1. In2MgSeSTe2 (P1): LDA volume per atom 29.7 Å3/atom
2. CrPdFe4 (F-43m): PBEsol (remark: doubtful: the cells may be in different spin or electronic states, so their differences needn't come from the stated change) highest Γ-point phonon frequency of the simulation cell 374.4 cm⁻¹
3. CaAs2S4 (R-3m): rev-vdW-DF2 lowest optical-branch frequency at the BZ center (negative for an imaginary mode) 40.35 cm⁻¹
4. In$_2$SiO$_5$ (Cmcm): r2SCAN ρ$_{calc}$ 5.789 g/cm3, average nearest-neighbor distance 1.867 Å, unit-cell edge length a 3.882 Å, lattice constant b 10.31 Å, c 9.683 Å, average of the 6 shortest interatomic distances from the Si site 1.840 Å
5. InAl$_7$N$_5$AsP$_2$ (Pm): r²SCAN+D3(BJ) formation energy per atom -0.80 eV per atom
6. Ca2InGaN2 (P4mm), at 3 GPa: HISS (remark: without LO-TO splitting) highest-frequency Γ mode without LO–TO splitting 766 cm⁻¹
7. VTa4MoC6 (P-3m1): PET-OMAD-S (machine-learned potential) formation energy per atom -0.52 eV per atom
8. InAl$_5$As$_3$Bi$_3$ (P3m1), lattice fixed to that of InAl$_5$As$_3$Sb$_3$: HSE06 calculated VBM–CBM gap 0.37 eV
9. Ti$_2$Si (P$\bar{6}$2m): MS1 formation energy per atom -0.63 eV per atom
10. AgBiF$_4$ (I4$_1$/amd): HSE06 volume per atom 15.5 Å3/atom
11. Al5P3As2 (I-4m2): PBEsol second-order elastic constant C$_{13}$ 61.36 GPa, second-order elastic constant C$_{33}$ 119.1 GPa, second-order elastic constant C$_{44}$ 56.06 GPa, VRH Poisson's ratio 0.273, Vickers hardness H$_V$ from an empirical formula 6.520 GPa, longitudinal sound velocity v$_l$ (polycrystalline) 6.875 km/s
12. MgTiPd2 (Fm-3m): rSCAN volume per atom 15.6 Å3/atom
13. Ta$_2$GaGe (R3m): r²SCAN+rVV10 (remark: doubtful: it includes the strain energy of another functional's geometry) formation energy per atom -0.07 eV per atom
14. W2SiGe (P2/m): HSE06 density of electronic states g(E) within roughly 0.2 eV on either side of the Fermi level 0.505 states/eV per atom, average Fermi velocity 7.911 10⁵ m/s, modulus of rigidity (Hill average) 77.36 GPa, Young's modulus E in the Hill approximation 208.0 GPa, VRH Poisson's ratio 0.344, longitudinal sound velocity v$_l$ (polycrystalline) 4.989 km/s
15. W3Ta2C5 (P-6m2), on the lattice of W3Mo2C5: HSE06 calculated VBM–CBM gap 0.00 eV
16. GeBiSe3 (R-3): PET-OMat-S+D3(BJ) (machine-learned potential) (remark: without LO-TO splitting) highest-frequency Γ mode without LO–TO splitting 307 cm⁻¹
17. Mg$_3$HgS$_4$ (Cmmm): LDA (remark: doubtful: it includes the strain energy of another functional's geometry) formation energy per atom -1.28 eV per atom
18. NaLi$_3$Sr$_2$Te$_4$ (Cm): LDA volume per atom 28.3 Å3/atom
19. Ti3MoRu2 (P4/mmm): rVV10 density of electronic states g(E) within roughly 0.4 eV on either side of the Fermi level 0.692 states/eV per atom
20. Sc$_2$NS (R$\bar{3}$m): HSE06 density of electronic states g(E) within roughly 0.4 eV on either side of the Fermi level 0.271 states/eV per atom, highest Γ-point phonon frequency of the simulation cell 455.6 cm⁻¹
21. CaZn2P (Cm): PBEsol density of electronic states g(E) within roughly 0.2 eV on either side of the Fermi level 0.304 states/eV per atom, average Fermi velocity 5.779 10⁵ m/s, ħω_p (directional average) 3.898 eV, directionally averaged resistivity–mean free path product 21.32 10⁻¹⁶ Ω m²
22. β-InSe: HSE06+D3 calculated VBM–CBM gap 1.28 eV [observed: band gap = 1.34 eV (12 K, photoluminescence)]
23. Rh2ZnAl (P4/mmm): AM05 formation energy per atom -0.78 eV per atom
24. Ag$_2$MgGeSe$_2$Te$_2$ (C2): r²SCAN+SOC formation energy per atom -0.41 eV per atom